Simulation summary

Formula  Symmetry  Case  expt.  Functional  Remark  Result
Rb3KNa2Li2Te4  Fmm2  -  -  WC  -  CBM effective mass 0.22 mₑ
Ge7Si9  Cm, no. 8  V_Si (q = 0) center (site 3 of 9), 48-atom supercell  -  HSE06  -  theoretical widest band gap in the vicinity of the Fermi level 0.417 eV; theoretical energy of the lowest unoccupied state relative to the highest occupied state 0.000 eV
Sb3Te2  R-3m, no. 166  -  -  HSE06  -  theoretical bandgap energy 0.00 eV
Ti3Ru4Al  Fmmm, no. 69  -  -  HSE06  -  theoretical bandgap energy 0.00 eV
BaSrSi  Pnma, no. 62  (100) slab, d_slab = 4.2 Å  -  PBEsol  -  surface energy per unit area 0.51 J/m²
KHS  Cmcm  -  -  SevenNet-l3i5 (machine-learned potential)  -  atomic volume 23.7 Å³/atom
Ba2PdGe  R3m  (11-20) surface, 6.7 Å film  -  vdW-DF3-opt1  -  work function φ 2.83 eV
FeCo3Pt4Ni6  Pm  -  -  HSE06  -  theoretical bandgap energy 0.00 eV
BaCrO4  Cmcm, no. 63  (001) slab, d_slab = 15.9 Å  -  optB88-vdW  doubtful: it includes the strain energy of another functional's geometry  surface energy per unit area 0.39 J/m²
SiSn  C2, no. 5  (100) slab, H-terminated 8.5 Å slab  -  r²SCAN  -  electron affinity (EA) 3.22 eV
CsRb3K2Bi2  P3m1  neutral Cs-on-K antisite (next to 3 Bi, 3 Cs and 3 Rb), 32-atom cell  -  LC-ωPBE  -  theoretical widest band gap in the vicinity of the Fermi level 4.263 eV; theoretical energy of the lowest unoccupied state relative to the highest occupied state 4.263 eV
Ga5Al2PAs6  I-4m2, no. 119  Sn_As center (site 2 of 3), sublattice concentration 1/12  -  MACE-MPA-0 (machine-learned potential)  -  substitutional energy 1.18 eV
Y2Sc2AlN5  C2/m, no. 12  (100) slab, d_slab = 14.1 Å  -  r2SCAN+SOC  -  surface energy per unit area 3.01 J/m²
HgZn4S4Se  Cm, no. 8  V_S (q = 0) center (site 1 of 4), 30-atom supercell  -  HSE06  -  theoretical widest band gap in the vicinity of the Fermi level 2.005 eV; theoretical energy of the lowest unoccupied state relative to the highest occupied state 2.005 eV
Rh5Pt7  C2/m, no. 12  Pd_Pt center (next to 6 Pt and 6 Rh), sublattice concentration 1/21  -  HSE06  -  substitutional energy 0.12 eV
GeAsSe  C2/m, no. 12  -  -  HISS  -  theoretical Eg (direct) 1.632 eV
CsCo2Se2  I4/mmm  -  ordered moment = 0.52 μB (single crystal, for Co, SQUID-VSM magnetisation)  r²SCAN  -  N(E) within ~0.4 eV of EF 0.517 states/eV per atom; spin polarization near EF -57.67 %; maximum site-projected spin moment 2.237 Bohr magnetons
Pd2In3  P-3m1, no. 164  Li_In center (6-fold site), sublattice concentration 1/18  -  r²SCAN  -  relative variation of the volume per atom -0.744 %
HfTiTe4  P2/m  In substituting for Hf, 1 in 4  -  SG4  -  N(E) within ~0.4 eV of EF 0.453 states/eV per atom
Zr3RuZn2  P-3m1, no. 164  Ni_Zn center, sublattice concentration 1/12  -  PBEsol  -  substitutional energy -0.23 eV
Zn4SSe3  P3m1, no. 156  (11-20) slab, d_slab = 9.8 Å  -  r2SCAN+D3(BJ)-ATM  -  electron affinity (EA) 3.42 eV
CaY3  P-6m2  -  -  HISS  -  N(E) within ~0.2 eV of EF 1.122 states/eV per atom; avg. Fermi velocity vF 1.771 10⁵ m/s
PtSiS  Pca21, no. 29  (100) slab, d_slab = 5.8 Å  -  WC  doubtful  theoretical bandgap energy 1.49 eV
Sn2S3  -  Sb_S center (2-fold site) in a sheet, sublattice concentration 1/18  -  r²SCAN  -  a-axis length 3.746 angstrom; cell parameter along the b axis 10.69 angstrom; distance between the outermost atomic planes 4.227 angstrom; average of the 2 shortest interatomic distances from the doping site 2.911 angstrom; ΔA_atom/A_atom 1.181 %
CaSnO3  R-3, no. 148  (11-20) slab, d_slab = 5.5 Å  bulk CaSnO3 (R-3): band gap = 4.4 eV (powder, optical absorption)  r2SCAN+rVV10  -  theoretical bandgap energy 2.79 eV
Sc4AgCu  P4/mmm, no. 123  Cd_Cu center, sublattice concentration 1/4  -  r²SCAN  -  a-axis length 3.383 angstrom; c 11.03 angstrom; average of the 8 shortest interatomic distances from the doping site 2.950 angstrom; relative variation of the volume per atom 2.082 %
L12 Ni3Ge  -  (111) slab, d_slab = 10.2 Å  -  PBEsol  -  theoretical bandgap energy 0.00 eV
Fe2Si  P-3m1  Os substituting for Fe (next to 8 Fe), 1 in 24  -  LDA  -  N(E) within ~0.4 eV of EF 0.998 states/eV per atom; spin polarization near EF -6.75 %; total spin magnetic moment of the cell 22.77 Bohr magnetons; maximum site-projected spin moment 2.512 Bohr magnetons
GaAl6As6Sb  R3m, no. 160  Sb_As (q = 0) center (site 1 of 6), 42-atom supercell  -  r²SCAN  -  theoretical widest band gap in the vicinity of the Fermi level 0.771 eV; theoretical energy of the lowest unoccupied state relative to the highest occupied state 0.771 eV
ZrTiSb2  P21, no. 4  (100) slab, d_slab = 11.0 Å  -  MS-PBEl  -  work function φ 3.91 eV
Sc5GeTe5  C2/m, no. 12  -  -  PBEsol  -  Debye characteristic temperature from elastic data 294.2 K
NbW2SnS8  P3m1  neutral S vacancy (site 1 of 8), 36-atom cell, from the pure elements  -  r²SCAN  doubtful: it includes the strain energy of another functional's geometry  formation enthalpy 3.78 eV